Calculated properties

tetragonal BeBi4PbSnZn (space group I-4, #82) was studied in PET-OMat-S (machine-learned potential), where its atomic volume equals 34.6 Å3/atom.
monoclinic MgNa2Se4Zr (space group P2/m, #10) was studied in DSH, where its calculated smallest valence-to-conduction band gap at the same k-point equals 1.926 eV.
Within AM05, tetragonal FeMnPt2 (space group I-4m2, #119) is found to have an atomic volume of 13.5 Å3/atom.
Within DD-RSH-CAM, B1 calcium selenide is found to have a calculated smallest valence-to-conduction band gap at the same k-point of 4.568 eV. Experiment gives it a smallest direct gap of 4.9 eV.